Calculated properties

* CdSc2Sn2Zn (space group Amm2): PBEsol (remark: doubtful: the cell and its end members may not have kept one structure) ΔH_mix relative to ScZnSn (P63/mmc) and ScCdSn (P63/mmc) 17.65 meV/atom
* As3Ga4P (space group I-42m), fixed Al4PAs3 cell: HSE06 calculated energy band gap 1.6 eV [measured: As3Ga4P (alloy, F-43m): band gap 1.72 eV (film, photoluminescence)]
* MoNiRu2 (space group P-6m2), under 4.5 GPa: PBEsol DOS within ~0.2 eV of EF 1.284 states/eV per atom, Fermi velocity averaged over the Fermi surface 3.152 10⁵ m/s, direction-averaged ωp 6.104 eV, intraband plasma frequency ωp (E ∥ ab) 6.361 eV, ħω_p,c 5.557 eV, mean ρ0 × λ over crystal directions 5.590 10⁻¹⁶ Ω m²
* Al3As2GaPSb (space group Cm): PBEsol volume 24 A^3/atom
* Sc3VRu4 (space group P4/mmm): SevenNet-0 (machine-learned potential) bulk modulus B 185 GPa
* Al2Se3 (space group R-3m): HSE06+D3 calculated minimum direct energy gap 1.889 eV [measured: Al2Se3 (wurtzite, P63mc): band gap 3.1 eV (298 K)]
* magnesium orthogermanate (space group Imma), uniaxially strained by +2% along [001]: PBEsol calculated minimum direct energy gap 2.982 eV [measured: Mg2GeO4 (spinel, Fd-3m): optical gap 5.1 eV (film, spectroscopic ellipsometry)]
* SrZn2Cl5F (space group Cm): PBEsol (remark: doubtful) directionally averaged hole effective mass (harmonic mean) 2.693 m_0
* Zn5S2Te3 (space group I-4m2): HSE06 calculated minimum direct energy gap 2.157 eV
* BiLi2LuTe4 (space group P2/m): PBEsol (remark: without LO-TO splitting) ω_max(Γ) 218 cm^-1
* AlBi2Ga (space group I-42d): PET-MAD-S 1.6 (machine-learned potential) formation enthalpy 0.0 eV/atom
* HgTe2Zn (space group I-42d), under 4.5 GPa: r2SCAN calculated energy band gap 0.8 eV
* β-TaNO (space group P21/c), +1% biaxial strain in the (001) plane: vdW-DF2 E_strain 3.276 meV/atom, mean in-plane normal stress in the tension-positive convention 4.582 GPa
* MgGe2HgTe4 (space group P2/m): r2SCAN elastic Debye temperature θD 200.7 K
* CoP2W (space group P6_3/mmc): PET-OMat-S (machine-learned potential) formation enthalpy -0.5 eV/atom
* Ba4InMg (space group P4/mmm): SevenNet-0 (machine-learned potential) formation enthalpy -0.3 eV/atom